Computed values

Crystal	Symmetry	System	Theory	Remark	Result	experiment
orthorhombic Cd3MnS4	Pmm2, No. 25	-	r2SCAN+rVV10	doubtful: it includes the strain energy of another functional's geometry	E_f -0.92 eV per atom	-
orthorhombic RbAuSe	Cmcm, No. 63	+2.4% biaxial strain in the (100) plane	GGA-PBEsol	-	a-axis length 6.756 Å; lattice parameter b 8.559 Å; unit-cell parameter c 6.955 Å; mass per unit volume 5.969 g cm⁻³; avg. NN distance rNN 2.755 Å; minimum first-shell distance around Se 2.426 Å	RbAuSe (Cmcm): a = 6.782, b = 8.332, c = 6.744 Å (diffraction, on the paper's own axes)
Zr2Se3S	-	free-standing 2D crystal, +1.5% biaxial strain in its plane	LDA	-	conduction-band effective mass 0.37 mₑ	-
monoclinic Al3As2Sb	Cm, No. 8	+3% biaxial strain in the (001) plane	r²SCAN	-	calculated Eg (direct) 1.532 eV	-
hexagonal WTiO4	P-6m2, No. 187	-	PBE+D3(BJ)	-	calculated bandgap 0.00 eV	-
MnP-type nickel monosilicide	Pnma, No. 62	+3% biaxial strain in the (001) plane	GGA-PBE	-	a-axis length 5.354 Å; lattice parameter b 3.438 Å; unit-cell parameter c 5.480 Å; mass per unit volume 5.714 g cm⁻³; avg. NN distance rNN 2.310 Å; minimum first-shell distance around Si 2.310 Å	NiSi (orthorhombic Pnma): a = 5.178, b = 3.331 Å (Pnma setting, powder XRD, on the paper's own axes); unstrained NiSi (Pnma): density = 5.93 g/cm³
orthorhombic CoAuB2	Amm2, No. 38	-	GGA-PBEsol	-	DOS near EF (about ±0.2 eV) 0.463 states/eV per atom; average Fermi velocity 2.914 10⁵ m/s	-
wurtzite SiGe	P6_3mc, No. 186	-	SevenNet-0 (machine-learned potential)	-	volume 22.1 A^3/atom	-